Simulation summary

compound  symmetry  case  functional  result  experimental value
NbZrTa2Si8  Amm2  -  PBEsol  density of states within about 0.4 eV of the Fermi level 0.413 states/eV per atom  -
orthorhombic tridymite (SiO2)  C222_1, no. 20  uniaxial [010] strain of +3%  PBEsol  volume 16 Å³/atom  unstrained SiO2 (C2221): volume 15.08 Å³/atom (diffraction)